| crystal | space group | case | method | remark | volume [Å³ per atom] | experiment |
|---|---|---|---|---|---|---|
| Nb3Fe | Fm-3m | - | PBEsol | - | 15 | - |
| AlCuY₂ | P4/mmm | - | LDA | - | 21 | - |
| Ga₃K₃SeS₂Te₃ | P1 | - | r2SCAN+D3(BJ) | - | 28 | - |
| 3R-NbSe₂ | - | - | r2SCAN+D3(BJ) | - | 22 | volume = 21.62 Å³/atom (diffraction) |
| ZnS | Pmmn | - | PBEsol | - | 21 | ZnS (P63mc): volume = 19.81 Å³/atom (diffraction) |
| IrV | Pmma | - | PBEsol | - | 13 | IrV (P4/mmm): volume = 13.79 Å³/atom (diffraction) |
| ZnCu₃ | P6̄m2 | - | MACE-MPA-0 (machine-learned potential) | - | 13 | - |
| Al₅Ga₃As₄P₄ | R3m | - | PBEsol | - | 22 | - |
| Ti4C | I41/amd | - | r²SCAN | - | 14 | - |
| Ti₃Ta₂N₅ | P6̄m2 | - | r2SCAN+D3(BJ)-ATM | - | 10 | - |
| HgCd₅Se₆ | P31m | - | Stillinger-Weber (force field) | - | 28 | - |
| Cd₃Ca₂Se₄Te | Cm | +0.75% uniaxial deformation along [100] | PBEsol | - | 25 | - |
| Ti₂GeAsTe₂ | P4̄m2 | - | r2SCAN+D3(BJ) | - | 21 | - |
| Y₂BaO₄ | Fd3̄m | - | WC | - | 17 | - |
| SnSrF₆ | P312 | - | WC | - | 18 | - |
| ordered Cd₀.₆₂₅Hg₀.₃₇₅S | P3m1 | - | PET-OMat-S (machine-learned potential) | - | 26 | - |
| GaZr₆Si | P6̄m2 | - | r²SCAN | - | 20 | - |
| TiNbAu | P4/nmm | at 4 GPa | r²SCAN | - | 17 | - |
| ordered Al₀.₂₅Ga₀.₇₅P | P3m1 | - | r²SCAN | - | 20 | - |
| BaCaZn2Ge2 | P-3m1 | - | PBEsol | - | 23 | - |
| ordered CdS₀.₂₅Te₀.₇₅ | Amm2 | - | MS-PBEl | - | 33 | - |
| YCr2GeSi | I4mm | - | PET-OMat-S (machine-learned potential) | not the ground state | 16 | - |
| SnGa₄Sb₂Te | I4̄2m | at 2 GPa | Hartree-Fock | - | 30 | - |
| W₃Ta | P2/m | - | r²SCAN | - | 16 | - |